FeCo2Ga4 (I4/mmm), +1.2% biaxial strain in the (001) plane; PBEsol (remark: doubtful); electronic DOS in a window of about ±0.2 eV centered on the Fermi energy: 0.621 states/eV per atom
PdNi₂ (P3̄m1); PBEsol (remark: doubtful); electronic DOS in a window of about ±0.2 eV centered on the Fermi energy: 1.679 states/eV per atom; magneto-crystalline anisotropy energy per atom (positive values indicate an easy axis): 0.101 meV/atom; MCA energy density (+ easy axis, − easy plane): 1.352 MJ/m³
B₄NAsSb₂ (P3m1); PBEsol; electronic DOS in a window of about ±0.2 eV centered on the Fermi energy: 0.191 states/eV per atom
ZnSnAs2 (Cm); PBEsol+D3(BJ); electronic DOS in a window of about ±0.2 eV centered on the Fermi energy: 0.077 states/eV per atom
PuNi₃ (Pm3̄m); r²SCAN+SOC (remark: doubtful); electronic DOS in a window of about ±0.2 eV centered on the Fermi energy: 0.556 states/eV per atom; maximum site-projected spin moment: 4.219 μ_B
YNi₂B₂ (Fddd), +2% strain applied along the [001] axis; optB88-vdW; electronic DOS in a window of about ±0.2 eV centered on the Fermi energy: 0.613 states/eV per atom
Ag2Nb2SeS5 (Cm); MS-B86bl; electronic DOS in a window of about ±0.2 eV centered on the Fermi energy: 0.046 states/eV per atom
Mn₃Pt (Pm3̄n); SCAN (remark: not the ground state); electronic DOS in a window of about ±0.2 eV centered on the Fermi energy: 0.792 states/eV per atom; spin polarisation in the vicinity of the Fermi level: -57.21 %; maximum site-projected spin moment: 3.826 μ_B; vs experiment: Mn3Pt (Pm-3m): ordered moment = 3 μB (for Mn, 77 K, neutron powder diffraction)
Yb₂PdAuSb₂ (P4̄m2); mBEEF; electronic DOS in a window of about ±0.2 eV centered on the Fermi energy: 0.444 states/eV per atom
LuScSi (I4/mmm), -1% (001) biaxial strain; PBEsol; electronic DOS in a window of about ±0.2 eV centered on the Fermi energy: 1.239 states/eV per atom; energy relative to the unstrained structure: 2.395 meV/atom; mean in-plane stress (negative in compression): -1.613 GPa
Ta₈W (I4/mmm), under +5.4% shear between [100] and [001]; PBEsol; electronic DOS in a window of about ±0.2 eV centered on the Fermi energy: 1.200 states/eV per atom; energy relative to the unstrained structure: 12.82 meV/atom; stress in shear: 4.139 GPa
BaPdP₂ (Cmcm); r²SCAN+SOC; electronic DOS in a window of about ±0.2 eV centered on the Fermi energy: 0.331 states/eV per atom
PtNi₇ (P6̄m2), -1.2% (0001) biaxial strain; r²SCAN+rVV10; electronic DOS in a window of about ±0.2 eV centered on the Fermi energy: 1.379 states/eV per atom; spin polarisation in the vicinity of the Fermi level: -78.14 %; maximum site-projected spin moment: 0.805 μ_B
CaYAg₂Ga₄ (Amm2); LDA; electronic DOS in a window of about ±0.2 eV centered on the Fermi energy: 0.340 states/eV per atom
TiS (P-6m2), at 16 GPa; vdW-DF3-opt2; electronic DOS in a window of about ±0.2 eV centered on the Fermi energy: 0.156 states/eV per atom; avg. Fermi velocity vF: 2.333 10⁵ m/s
Mn₂Fe₃Al₄ (P3̄m1), P = 8 GPa; PBEsol; electronic DOS in a window of about ±0.2 eV centered on the Fermi energy: 0.845 states/eV per atom; spin polarisation in the vicinity of the Fermi level: -25.52 %; maximum site-projected spin moment: 1.578 μ_B
ZrTi₂N₃ (I4/mmm), -1.5% strain applied along the [110] axis; BLYP; electronic DOS in a window of about ±0.2 eV centered on the Fermi energy: 0.416 states/eV per atom; energy relative to the unstrained structure: 3.349 meV/atom; uniaxial stress (tension positive): -6.943 GPa
AgCu2Al4 (R-3m), on the lattice of AgCu2Sn4; PBEsol; electronic DOS in a window of about ±0.2 eV centered on the Fermi energy: 0.400 states/eV per atom; elastic constant C11: 53.02 GPa; elastic constant C12: -3.46 GPa; elastic constant C13: -11.82 GPa; elastic constant C33: 60.57 GPa; elastic constant C44: -7.54 GPa
CrFe₃ (P4/mmm); PBEsol; electronic DOS in a window of about ±0.2 eV centered on the Fermi energy: 1.010 states/eV per atom; avg. Fermi velocity vF: 2.251 10⁵ m/s; spin polarisation in the vicinity of the Fermi level: 33.76 %; maximum site-projected spin moment: 2.478 μ_B; ΔE relative to R3̄m: -3.18 meV/atom
SrAuBi (P4/nmm); r2SCAN; electronic DOS in a window of about ±0.2 eV centered on the Fermi energy: 0.198 states/eV per atom; ΔE relative to P6̄m2: 83.39 meV/atom
LuCrRh6 (P4/mmm); WC; electronic DOS in a window of about ±0.2 eV centered on the Fermi energy: 0.847 states/eV per atom
YHfPt₂ (P4/mmm); WC (remark: doubtful); electronic DOS in a window of about ±0.2 eV centered on the Fermi energy: 0.746 states/eV per atom
Ga₂As₂Se₃Te₃ (P2/m), +0.5% strain applied along the [010] axis; r2SCAN; electronic DOS in a window of about ±0.2 eV centered on the Fermi energy: 0.323 states/eV per atom; energy relative to the unstrained structure: 0.093 meV/atom; uniaxial stress (tension positive): 0.408 GPa
HfZrNbN₃ (P3m1); PBEsol; electronic DOS in a window of about ±0.2 eV centered on the Fermi energy: 0.342 states/eV per atom
Hf₂Ge (I4/mcm), -1.6% (110) biaxial strain; r2SCAN; electronic DOS in a window of about ±0.2 eV centered on the Fermi energy: 0.369 states/eV per atom; mean in-plane stress (negative in compression): -4.903 GPa
Hf6GaN (R-3); HSEsol; electronic DOS in a window of about ±0.2 eV centered on the Fermi energy: 0.501 states/eV per atom
HfZrTaS6 (P3m1), at 2 GPa; r²SCAN+rVV10; electronic DOS in a window of about ±0.2 eV centered on the Fermi energy: 0.287 states/eV per atom
IrCu₄Ag (P3m1); r²SCAN+SOC (remark: doubtful: the average over energy may be far from the value at the Fermi level itself, and can even change the other way); electronic DOS in a window of about ±0.2 eV centered on the Fermi energy: 0.459 states/eV per atom
V₆GaPt (Pm3̄); SCAN; electronic DOS in a window of about ±0.2 eV centered on the Fermi energy: 1.128 states/eV per atom
Li₃BiSe₄ (I4/mmm); r2SCAN; electronic DOS in a window of about ±0.2 eV centered on the Fermi energy: 0.841 states/eV per atom
InSc₃N₃Sb (P3m1); LDA; electronic DOS in a window of about ±0.2 eV centered on the Fermi energy: 0.280 states/eV per atom
TaCr8 (I4/mmm), +3.38% shear strain between [100] and [001]; PBEsol; electronic DOS in a window of about ±0.2 eV centered on the Fermi energy: 0.622 states/eV per atom; energy relative to the unstrained structure: 3.855 meV/atom; stress in shear: 3.134 GPa